Formula, Space group, Case, Theory, Remark, Result, measured
AgPd₂AuSn₂(10-10), P-3m1, film thickness 4.0 Å, SevenNet-0 (machine-learned potential), -, surface energy 0.69 J/m², -
LiGaTe₂, R3m, -, GGA-PBEsol, -, lattice parameter a 4.338 Å; c-axis length 21.40 Å; ρ_calc 4.739 g/cc; nearest-neighbor distance averaged over all atoms 2.588 Å; shortest interatomic distance 2.502 Å, -
HfZrSi2O8, I-4m2, "neutral Hf-on-Si antisite (site 2 of 2), 36-atom cell", LDA, -, average outward breathing displacement of the defect's nearest neighbours 0.198 Å; maximum change in position of a host atom 0.582 Å, -
Th₂Cu, I4/mcm, -, r²SCAN, -, mean atomic volume 25.5 Å^3/atom, volume 26.00 Å³/atom (diffraction)
WMo₃S₆Se₂, Pm, "Bi_S (site 1 of 6), 8.33% Bi doping", GGA-PBE, "doubtful: the moment doesn't fit the electron count, so bands are partly filled on this k-mesh", calculated largest gap near E_F 0.641 eV; calculated occupied-unoccupied gap 0.000 eV, -
4H-SiC, P63mc, "(10-10) surface, 8.0 Å film, hydrogen-capped", PBE+D4, doubtful: it includes the strain energy of another functional's geometry, surface energy γ relative to the bulk crystal and gas-phase H₂ 0.230 J/m², -
Ge₂AsP, Cm, "2D form, 1L nanosheet", PBE+D3(BJ), -, E_vac − E_VBM 5.40 eV, -
NaPb₃, Pm-3m, -, LDA, -, DOS within ~0.4 eV of E_F 0.417 states/eV per atom, -
TaW₂MoP₄, Pmm2, -, GGA-PBE, -, lattice parameter a 3.258 Å; unit-cell parameter b 6.470 Å; c-axis length 5.653 Å, -
B20 RuSi(001), -, film thickness 4.7 Å, GGA-PBEsol, -, surface energy 2.32 J/m², -
CuSnO₂, P4mm, "2D form, 1L nanosheet", PBE+D3(BJ), -, formation enthalpy -0.73 eV per atom, -
AuLiGa, F-43m, "(110) surface, 14.9 Å film", PBE+D3(BJ), -, DOS within ~0.2 eV of E_F 0.424 states/eV per atom, -
Si₄GeC₃, P-43m, "As_Ge, on 1 of 4 sublattice sites", LDA, -, DOS within ~0.4 eV of E_F 0.048 states/eV per atom, -
InAl₅N₆, P3m1, -, LDA, -, calculated largest gap near E_F 1.547 eV; calculated occupied-unoccupied gap 1.547 eV, -
4H-Ag, P63/mmc, "(0001) surface, 16.3 Å film", GGA-PBEsol, -, surface energy 1.01 J/m², Ag (Fm-3m): mean surface energy 1.14 J/m²
NaLiTaNbS₆, R3, -, MACE-MPA-0 (machine-learned potential), -, elastic constant C11 60.74 GPa; elastic constant C12 37.20 GPa; elastic constant C13 28.17 GPa; elastic constant C33 71.94 GPa; elastic constant C44 -10.01 GPa; maximum phonon frequency at Γ (simulation cell) 438.7 cm⁻¹, -
Ca2HfSnO6, I4/m, -, GGA-PBEsol, -, lattice parameter a 5.587 Å; c-axis length 8.107 Å; ρ_calc 6.212 g/cc; nearest-neighbor distance averaged over all atoms 2.126 Å; mean bond length at the Ca site for 8-fold coordination 2.628 Å, -
GeSb₂SeTe₃, R3m, "2D form, 1L nanosheet", r²SCAN, doubtful: it includes the strain energy of another functional's geometry, formation enthalpy -0.10 eV per atom, -
In₂GaAlP₄(010), Cm, film thickness 4.0 Å, r²SCAN, -, E_vac − E_VBM 5.83 eV, -
Bi₃Sb(010), Cm, film thickness 6.8 Å, GGA-PBEsol, -, DOS within ~0.2 eV of E_F 0.268 states/eV per atom, -
Ni₂CuAl(110), Pmm2, film thickness 6.2 Å, GGA-PBE, -, DOS within ~0.2 eV of E_F 0.754 states/eV per atom, -
Si4Ge3C, P-43m, -, GFN1-xTB (tight binding), -, DOS within ~0.4 eV of E_F 0.167 states/eV per atom; energy relative to the composition-weighted average of SiGe and SiC in their F-43m forms 138.1 meV/atom, -
MgZn2S3, Cm, "(010) surface, 11.5 Å film", HSE06@PBE, -, E_vac − E_VBM 6.77 eV, -
AlB₃N₄, Pm, "neutral v_N (site 1 of 4), supercell size: 32 atoms", rev-vdW-DF2, -, calculated largest gap near E_F 1.938 eV; calculated occupied-unoccupied gap 0.269 eV, -
CuPt-ordered GaAlAs₂, R3m, -, PET-OMat-S (machine-learned potential), -, formation enthalpy -0.41 eV per atom, -
CoPtGeSi, P2₁, -, PET-OMat-S (machine-learned potential), -, mean atomic volume 13.8 Å^3/atom, -
TaWN₂, Imm2, -, r²SCAN, -, formation enthalpy -0.78 eV per atom, -
MgCdF₄, P4/mmm, -, GGA-PBEsol, -, mean atomic volume 11.6 Å^3/atom, -
CuAl₃, Pm-3m, -, LDA, -, DOS within ~0.2 eV of E_F 0.345 states/eV per atom; mean magnitude of the group velocity on the Fermi surface 12.97 10⁵ m/s, -
TaAl₃, -, "(100) thin film, t ≈ 8 Å, outermost Al atoms replaced with In", r²SCAN, -, DOS within ~0.2 eV of E_F 0.597 states/eV per atom, -
FeCo₂, P-3m1, -, GGA-PBE, -, DOS within ~0.4 eV of E_F 1.156 states/eV per atom; DOS spin polarization near E_F -43.04 %; maximum local spin moment 2.339 μB, -
W2S3Se, P-6m2, "neutral S vacancy (site 3 of 3), 36-atom cell", PBE+D3(BJ), -, calculated largest gap near E_F 0.449 eV; calculated occupied-unoccupied gap 0.017 eV, -